Calculated properties

Ba3Ga2 (space group C2/c, monoclinic) / PET-OMat-S (machine-learned potential) / volume: 37.7 Å³/atom
Ag2PdCd (space group P4/mmm) / SevenNet-l3i5 (machine-learned potential) / volume: 17.8 Å³/atom
Ba4Mg3Cd (space group Im-3m, cubic) / BEEF-vdW / volume: 40.8 Å³/atom
Sc6AlN7 (space group C2/m, monoclinic) / SevenNet-l3i5+D3(BJ) (machine-learned potential) / volume: 10.8 Å³/atom
Sc2GaSn3 (space group I41/amd, tetragonal) / r2SCAN+D3(BJ) / volume: 21.6 Å³/atom
Cd5SeTe4 (space group Imm2) / DFT (r2SCAN) / volume: 33.9 Å³/atom
KRuO3 (space group R-3m) / DFT (r2SCAN) / volume: 14.2 Å³/atom
AgAl3AsPTe2 (space group I212121, orthorhombic) / DFT (PBEsol) / volume: 25.5 Å³/atom
CsRbPdH4 (space group I-4m2, tetragonal) / SCAN / volume: 22.8 Å³/atom
Ni8Ga2Sb (space group C2/m) / DFT (PBEsol) / volume: 11.7 Å³/atom
Sn2HfSiO6 (space group R3) / rVV10 / volume: 15.6 Å³/atom
MgY2Ga2 (space group P4/mbm, tetragonal) / PET-OMAD-S (machine-learned potential) / volume: 22.6 Å³/atom
tin sesquisulfide (space group R-3, rhombohedral) / r2SCAN+rVV10 / volume: 25.0 Å³/atom; vs experimental value: Sn2S3 (Pnma): volume = 23.28 Å³/atom (diffraction)
YRu4Sn6 (space group I-42m, tetragonal) / DFT (r2SCAN) / volume: 21.0 Å³/atom
ScPd6Sn2 (space group P-62m, hexagonal) / DFT (r2SCAN) / volume: 16.8 Å³/atom
Co6BSnPb (space group F-43m, cubic) / MACE-MPA-0 (machine-learned potential) / volume: 12.5 Å³/atom
Zr2TiNbN4 (space group P-6m2, hexagonal) / DFT (PBEsol) / volume: 10.8 Å³/atom
Hf2TiSi2 (space group C2/m, monoclinic) / DFT (PBEsol) / volume: 17.0 Å³/atom
Mg3RuRh2Sn3 (space group P-62m) / r2SCAN+D3(BJ)-ATM / volume: 17.7 Å³/atom
Ag3Cu2 (space group P-3m1, trigonal) / PET-MAD-S 1.6 (machine-learned potential) / volume: 16.5 Å³/atom
bct Si (space group I4/mmm) / PET-MAD-S 1.6 (machine-learned potential) / volume: 21.3 Å³/atom; vs experimental value: Si (Fd-3m): volume = 20.02 Å³/atom (300 K, diffraction)
TaNbMoCr (space group F-43m, cubic) / SevenNet-l3i5 (machine-learned potential) / volume: 16.0 Å³/atom
Hf2ZrS2Se4 (space group C2/m, monoclinic) / HSE06+D3 / volume: 24.8 Å³/atom
LaAl2SnSi (space group Cmcm, orthorhombic) / mBEEF / volume: 21.9 Å³/atom